Calculated properties

OFR2 gives MoWB2O8 (P-4) (1 + 1 superlattice) (remark: doubtful: the cell isn't fully relaxed) a net spin moment of 0.17 Bohr magnetons per atom.

WC gives MnCu₄ZnInGa (#123) (1/1 superlattice) a net spin moment of 0.42 Bohr magnetons per atom.

DFT-HSE06 predicts that intermetallic Ta₂Cr₃Co (#166) (remark: doubtful) has a net spin moment of 0.74 Bohr magnetons per atom.

DFT-r2SCAN predicts that MnCoFe₆Pd₂Ni₂ (#6) (2/2 superlattice) has a net spin moment of 2.02 Bohr magnetons per atom.

DFT-r2SCAN predicts that intermetallic Co₄CuAg (#123) (1/1 superlattice) has a net spin moment of 1.18 Bohr magnetons per atom.

DFT-r2SCAN gives Zr₂Mn₂Zn₆CuHg (#160) (1/1 superlattice) a net spin moment of 0.27 Bohr magnetons per atom.

rev-vdW-DF2 predicts that 1T-VTe₂ has a net spin moment of 0.25 Bohr magnetons per atom.

DFT (LDA) gives intermetallic MnFeCo (#65) (1/1 superlattice) a net spin moment of 1.75 Bohr magnetons per atom.

DFT-PBEsol predicts that Ba₂CrWNi₂As₄ (#21) (1/1 superlattice) has a net spin moment of 0.34 Bohr magnetons per atom.

HISS gives intermetallic FeIr₂Co (#123) a net spin moment of 1.59 Bohr magnetons per atom.

DFT (LDA) predicts that barium chromium nickel arsenide (BaCrNiAs₂) (#119) has a net spin moment of 0.37 Bohr magnetons per atom.

DFT-PBEsol gives Mn2CoRhZn4 (P4/mmm) (1 + 1 superlattice) a net spin moment of 1.03 Bohr magnetons per atom.

rMGGAC gives B1 MnO (remark: not the ground state) a net spin moment of 2.50 Bohr magnetons per atom.

In experiments on Mn2CoGe (F-43m), the saturation moment per atom is 0.7475 μB (polycrystal, 5 K, SQUID). DFT-r2SCAN gives inverse Heusler Mn2CoGe (F-43m) (remark: doubtful: the run may have ended in a false, metastable or unconverged electronic or spin state) a net spin moment of 2.24 Bohr magnetons per atom.

DFT-PBEsol gives intermetallic PtCo₄ (#87) a net spin moment of 1.39 Bohr magnetons per atom.

DFT-HSE06 predicts that AlB2-type CrB₂ (#191) has a net spin moment of 0.71 Bohr magnetons per atom.